Q: What does r2SCAN give for Tl3Cu8S8 in Imm2, No. 44 (ISPIN = 1)?
A: The ΔH_f is -0.31 eV atom⁻¹.

Task: estimate the r2SCAN result for half-Heusler MgAgAs (ISPIN = 1).
Answer: ΔH_f -0.26 eV atom⁻¹

Task: estimate the PBE result for Ru2TaSi in I4/mmm, No. 139.
Answer: ΔH_f -0.50 eV atom⁻¹

Task: estimate the r2SCAN+rVV10 result for Ni5V2O10F2 in C2, No. 5.
Answer: ΔH_f -1.84 eV atom⁻¹

Task: estimate the r2SCAN result for LiCuGa2 in Fm-3m, No. 225.
Answer: ΔH_f -0.19 eV atom⁻¹

Q: What does PBE give for CaBeCdP2 in P2_1/m, No. 11?
A: The ΔH_f is -0.61 eV atom⁻¹.

Q: What does r2SCAN give for RbCu(SO4)2 in P321, No. 150?
A: The ΔH_f is -1.38 eV atom⁻¹.

Task: estimate the r2SCAN result for La3Re2O10 in C2/m.
Answer: ΔH_f -2.85 eV atom⁻¹

Task: estimate the r2SCAN+rVV10 result for Zn2NI in Pnma.
Answer: ΔH_f -0.36 eV atom⁻¹

Task: estimate the r2SCAN result for Yb2O2(CN2) in P-3m1, No. 164.
Answer: ΔH_f -2.08 eV atom⁻¹

Task: estimate the r2SCAN+rVV10 result for HgNi2Te3 in P-3m1, No. 164.
Answer: ΔH_f -0.21 eV atom⁻¹

Task: estimate the r2SCAN+rVV10 result for defect chalcopyrite zinc gallium sulfide.
Answer: ΔH_f -0.89 eV atom⁻¹

Task: estimate the PBE result for Ca2MnO3Br in Cmcm, No. 63.
Answer: ΔH_f -2.36 eV atom⁻¹

Q: What does r2SCAN+rVV10 give for Ta2BAs in P6_3/mmc, No. 194?
A: The ΔH_f is -0.78 eV atom⁻¹.

Q: What does PBE give for Cs3AgI4 in P-421c?
A: The ΔH_f is -1.21 eV atom⁻¹.

Q: What does r2SCAN give for Li2Pd2O3 in P-1, No. 2?
A: The ΔH_f is -1.16 eV atom⁻¹.

Measurements on CaMnO3 (Pnma) find a formation enthalpy of -1238 kJ/mol (powder).
Q: What does r2SCAN+rVV10 give for CaMnO3 in R-3?
A: The ΔH_f is -2.63 eV atom⁻¹.

Task: estimate the PBE result for Ti5FeTe2 in I4/mcm, No. 140.
Answer: ΔH_f -0.42 eV atom⁻¹

Q: What does r2SCAN give for KSbB2O6 in Cc?
A: The ΔH_f is -2.21 eV atom⁻¹.

Task: estimate the r2SCAN+rVV10 result for LaNi4Ga in Cmmm, No. 65.
Answer: ΔH_f -0.41 eV atom⁻¹

As measured, LiNbO3 (R3c) has a formation enthalpy of -1338 kJ/mol.
Q: What does r2SCAN give for LiNbO3 (lithium metaniobate) in C2/m, No. 12?
A: The ΔH_f is -2.72 eV atom⁻¹.

Q: What does r2SCAN give for TcO(SO4)·H2O in P-1, No. 2?
A: The ΔH_f is -1.32 eV atom⁻¹.

Q: What does r2SCAN give for CaTi4O9 in P4?
A: The ΔH_f is -3.17 eV atom⁻¹.

Task: estimate the PBE result for Cs2NaTlAs2 in Ibam, No. 72.
Answer: ΔH_f -0.39 eV atom⁻¹